{"compound": "hexagonal InN (10-10) surface", "system": "12.2 Å film", "method": "DFT (r2SCAN)", "EA [eV]": 4.87, "experiment": "InN (P63mc): electron affinity 5.8 eV"}
{"compound": "MoNbS2Se2", "space_group": "P3m1, no. 156", "system": "neutral point defect V_Mo, 24-atom cell, from the pure elements", "method": "PET-OMat-S (machine-learned potential)", "remark": "doubtful: it includes the strain energy of another functional's geometry", "formation enthalpy [eV]": 5.27}
{"compound": "ordered Mg0.5Zn0.5O", "space_group": "Cm, no. 8", "system": "point defect Y_Mg (site 1 of 2), 1 in 9", "method": "DFT-PBEsol", "substitutional energy [eV]": -0.58}
{"compound": "In4Ga3AlN8", "space_group": "P-4", "method": "DFT-PBEsol", "theoretical widest band gap in the vicinity of the Fermi level [eV]": 0.574, "theoretical occupied-unoccupied gap [eV]": 0.574}
{"compound": "ilmenite NaNbO3", "method": "DFT (r2SCAN)", "V/N [Å^3/atom]": 12.8, "experiment": "volume 12.83 Å³/atom (diffraction)"}
{"compound": "ordered Sn0.5Ge0.5Te0.75Se0.25", "space_group": "Cm, no. 8", "method": "DFT (r2SCAN)", "average nearest-neighbor distance around Te (CN = 6) [Å]": 3.129, "average nearest-neighbor distance around Se (CN = 6) [Å]": 3.035}
{"compound": "CsMn2P2", "space_group": "I4/mmm, no. 139", "method": "vdW-DF", "DOS near E_F (about ±0.4 eV) [states/eV per atom]": 0.662, "spin polarization near the Fermi level [%]": -60.82, "maximum site-projected spin moment [μB]": 1.855, "experiment": "ordered moment 2.94 μB (for Mn, at 3.5 K, by neutron diffraction, on a powder)"}
{"compound": "α-CaF2", "system": "neutral point defect Cu_i, 24-atom cell, Ca-rich", "method": "PET-OMat-S (machine-learned potential)", "formation enthalpy [eV]": 5.25}
{"compound": "CaMg2Sb2 (10-11) surface", "space_group": "P-3m1, no. 164", "system": "10.6 Å film", "method": "rSCAN", "theoretical min. direct gap [eV]": 1.389}
{"compound": "HfSiO4 (010) surface", "space_group": "Cmmm, no. 65", "system": "13.0 Å film", "method": "HSE06@PBE", "ionization energy [eV]": 8.54}
{"compound": "W3S4Se2", "space_group": "Cm, no. 8", "method": "rev-vdW-DF2", "mean interlayer d-spacing [Å]": 6.322}
{"compound": "VOCl", "space_group": "Pmmn, no. 59", "system": "2D form, 2 layers", "method": "r²SCAN+rVV10", "ionization energy [eV]": 5.61}
{"compound": "wurtzite-derived ZnSiN2 (010) surface", "system": "9.4 Å film", "method": "DFT-PBEsol", "mean nearest-neighbour distance [Å]": 1.777, "vertical distance between the film's topmost and bottommost nuclei [Å]": 8.241, "shortest interatomic distance [Å]": 1.653}
{"compound": "MoReS3Se", "space_group": "Pm, no. 6", "system": "2D form, 1 layer", "method": "SevenNet-0 (machine-learned potential)", "remark": "doubtful: it includes the strain energy of another functional's geometry", "formation energy [eV per atom]": -0.62}
{"compound": "CrNbO4 (110) surface", "space_group": "I41md, no. 109", "system": "4.7 Å film", "method": "DFT-PBE", "γ_surf [J/m2]": 0.86}
{"compound": "Al3PAs2", "space_group": "I-4m2", "system": "neutral Li interstitial, 30-atom cell", "method": "DFT-PBEsol", "theoretical widest band gap in the vicinity of the Fermi level [eV]": 1.260, "theoretical occupied-unoccupied gap [eV]": 0.000}
{"compound": "hcp Ru (0001) surface", "space_group": "P63/mmc, no. 194", "system": "17.0 Å film", "method": "MS2", "remark": "doubtful: it includes the strain energy of another functional's geometry", "γ_surf [J/m2]": 3.06}
{"compound": "ordered ZnS0.6Te0.1Se0.3", "space_group": "P1, no. 1", "method": "DFT-PBEsol", "m_h* (harmonic average over directions) [m_0]": 0.318, "ΔH_mix relative to Zn5S3Se2 (C2) and Zn5S3Te2 (C2) [meV per atom]": 3.470}
{"compound": "ordered Hg0.5Zn0.5Te (11-20) surface", "space_group": "R3m, no. 160", "system": "6.7 Å film", "method": "DFT (LDA)", "ionization energy [eV]": 5.18}
{"compound": "InGa2N3", "space_group": "P3m1, no. 156", "system": "neutral point defect V_In (site 1 of 2), 36-atom cell", "method": "WC", "theoretical widest band gap in the vicinity of the Fermi level [eV]": 0.372, "theoretical occupied-unoccupied gap [eV]": 0.000}
{"compound": "MoTaSe2S2", "space_group": "P-6m2, no. 187", "system": "point defect Sb_Ta, 25% Sb", "method": "DFT (LDA)", "remark": "doubtful: the average over energy may be far from the value at the Fermi level itself, and can even change the other way", "DOS near E_F (about ±0.4 eV) [states/eV per atom]": 0.297}
{"compound": "ordered In0.2Ga0.8Sb", "space_group": "Cm, no. 8", "system": "neutral point defect V_Ga (site 4 of 4), 30-atom cell", "method": "DFT-PBEsol", "mean outward relaxation of the nearest neighbours around the defect [Å]": -0.491, "largest displacement of a host atom [Å]": 1.969}
{"compound": "HfSn3O8", "space_group": "Pmmm, no. 47", "method": "DFT-PBE", "length of lattice vector a [Å]": 3.232, "b-axis length [Å]": 6.840, "unit-cell edge length c [Å]": 6.867}
{"compound": "ordered Ge0.5Si0.5O2 (010) surface", "space_group": "Cmmm, no. 65", "system": "15.3 Å film", "method": "GLLB-SC", "theoretical min. direct gap [eV]": 4.646}